formula  space group  system  functional  V/N [A^3/atom]  observed
Ga2Ge4HfMn6  P6/mmm  -  PBE  14  -
O6ReW  Fm-3m  -  PBE  14  -
Mg2Y Laves phase  -  -  r2SCAN  26  volume 25.65 Å³/atom (diffraction)
Al3O2  P-3m1  -  r2SCAN  11  -
AsFeNiO5  C2/c  -  PBE+U  12  -
Ba2O2P2Zn3  I4/mmm  -  r²SCAN+rVV10  18  -
Cs2P4S11  P1  -  r²SCAN+rVV10  26  -
F3Tl  I4/mcm  -  r2SCAN  19  F3Tl (Pnma): volume 12.25 Å³/atom (diffraction)
LaMg3P3  P-31m  -  r2SCAN  24  -
Co3Na5O8  C2/m  -  r2SCAN  10  -
Cs4MnPbTe4  I222  -  PBE  49  -
O24Os4Sr11  I4_1/a  -  r²SCAN+rVV10  14  O24Os4Sr11 (C2/c): volume 14.42 Å³/atom (diffraction)
FePt3  I4/mmm  -  r2SCAN  15  FePt3 (Pm-3m): volume 14.42 Å³/atom (diffraction)
Cu2Mn3Te4  P-42m  -  r²SCAN+rVV10  26  -
Ti3SnB4  Pmmm  -  r2SCAN  12  -
KLi2NbO4  P3_121  -  r²SCANh  13  -
K3Mn5Na2O10  P2_1/m  -  r²SCAN+U+rVV10  12  -
Ce3O12Y4  P-1  -  r2SCAN  14  -
W9O24Cl5  P2  no spin  r2SCAN  23  -
CuFe2AuTe4  I-42m  -  r2SCAN  27  -
CaH3KO3  R3c  -  r²SCAN+rVV10  12  -
NiP2  P2_1/c  -  r2SCAN  14  NiP2 (C2/c): volume 14.50 Å³/atom (diffraction)
O5SbV  C2/c  -  r2SCAN  14  -
B6HoTi2  P6/mmm  -  PBE  10  -
F2La  Fm-3m  -  PBE  17  -
Ba4Cl6O  P6_3mc  -  r²SCAN+rVV10  29  volume 29.31 Å³/atom (diffraction)
As2Mn2NiZn  C2  -  r2SCAN  15  -
Li3Lu  P63/mmc  -  r2SCAN  23  -
CsPtTl  F-43m  -  PBE  37  -
CoTa3Te  P4/nmm  -  r²SCAN+rVV10  19  -
Cs2Pt  P6_3/mmc  -  PBE  40  -
AlCl2ScTe2  P3m1  -  r²SCAN+D4  30  -